Simulation summary

crystal & symmetry & system & functional & remark & result & measured \\
\hline
bcc Li & - & biaxially strained by -3% in the (001) plane & r2SCAN & - & density of states within about 0.2 eV of the Fermi level 0.445 states/eV per atom; mean Fermi velocity 9.169 10⁵ m/s; Drude plasma energy (mean over directions) 6.963 eV; Drude plasma energy (in the basal plane) 6.975 eV; Drude plasma energy (along c) 6.939 eV; resistivity times mean free path, ρλ (mean over directions) 9.619 10⁻¹⁶ Ω m² & unstrained Li (Im-3m): plasma energy 6.4 eV (by fitting optical data), plasma energy 6.4 eV (Drude fit to optical data) \\
LiAu₂Al & Fm3̄m & - & LDA (VWN) & - & density of states within about 0.2 eV of the Fermi level 0.248 states/eV per atom; mean Fermi velocity 12.87 10⁵ m/s & - \\
NaNbS₂ & P6₃/mmc & -1% uniaxial strain parallel to [0001] & PBEsol & - & lattice constant a 3.381 Å; lattice constant c 14.04 Å; density 4.302 g/cm³; mean distance to the nearest neighbour 2.557 Å; shortest distance from S to its first shell of neighbours 2.484 Å; longest distance from S to its first shell of neighbours 2.484 Å & unstrained NaNbS2 (P63/mmc): a = 3.336, c = 14.52 Å \\
TaW₂Ti & Pmmm & - & EAM (force field) & - & shear modulus (Hill average) 95.96 GPa; Young's modulus (Hill average) 249.7 GPa; Poisson's ratio (Hill average) 0.301; longitudinal speed of sound in a polycrystal 4.773 km/s; transverse speed of sound in a polycrystal 2.546 km/s; elastic Debye temperature 331.1 K & - \\
B2 LuAu & - & - & PBE+D3(BJ) & - & volume 21.3 Å³ per atom & volume 21.35 Å³/atom (diffraction) \\
V & Im3̄m & +1% biaxial strain parallel to (001), zero out-of-plane strain & r2SCAN & - & density of states within about 0.2 eV of the Fermi level 1.700 states/eV per atom; mean Fermi velocity 4.044 10⁵ m/s; Drude plasma energy (mean over directions) 8.020 eV; Drude plasma energy (in the basal plane) 7.994 eV; Drude plasma energy (along c) 8.072 eV; resistivity times mean free path, ρλ (mean over directions) 3.612 10⁻¹⁶ Ω m² & unstrained V (Im-3m): plasma energy 5.2 eV, plasma energy 4.92 eV (from infrared Drude fit, optical), plasma energy 5.29 eV (from infrared Drude fit, optical) \\
α-NiS & - & -2.4% uniaxial strain parallel to [11̄00] & PBEsol & - & electron-phonon coupling constant λ 0.756; electrons' mean free path at 300 K 3.110 nm & - \\
MoB₂ & P6/mmm & at the lattice parameters of VB₂ & r2SCAN & doubtful & shear modulus (Hill average) 246.2 GPa; Young's modulus (Hill average) 634.4 GPa; Poisson's ratio (Hill average) 0.289; longitudinal speed of sound in a polycrystal 9.933 km/s; transverse speed of sound in a polycrystal 5.415 km/s; elastic Debye temperature 908.6 K & unstrained MoB2 (phase not stated): Young's modulus 569 GPa, Debye temperature 534 K (calorimetric, low temperature, acoustic modes only convention, low-temperature heat capacity) \\
B2 CoAl & Pm3̄m & at a pressure of 6 GPa & PET-OMAD-S (machine-learned potential) & - & shear modulus (Hill average) 126.5 GPa; Young's modulus (Hill average) 315.1 GPa; elastic constant C11 324.7 GPa; elastic constant C12 147.3 GPa; elastic constant C44 160.4 GPa; Poisson's ratio (Hill average) 0.246 & CoAl (Pm-3m) at ambient pressure: Young's modulus 300 GPa \\
TaW₂ & I4/mmm & - & PBEsol & - & computed band gap 0.00 eV & - \\
rock salt HfC & Fm3̄m & - & PBEsol & - & bulk modulus 255 GPa & bulk modulus 241 GPa (298 K) \\
ordered AlSb₀.₂₅As₀.₇₅ & P4̄3m & - & MS2 & doubtful: it includes the strain energy of another functional's geometry & energy of mixing from AlAs and AlSb in the F-43m structure 29.95 meV/atom & - \\
B2AsSb & R3m & +1.5% biaxial strain in the (11-20) plane & PBEsol & - & volume 16.2 Å³ per atom & - \\
ScAuO₂ & P6₃/mmc & - & PBEsol & doubtful & electron effective mass 0.73 electron masses & - \\
NaCl & - & at a pressure of 6 GPa & revPBE & - & hole mass (harmonic mean over directions) 1.147 m_e & - \\
RuRh3 & Pm-3m & - & optB86b-vdW & - & formation energy 0.04 eV per atom & - \\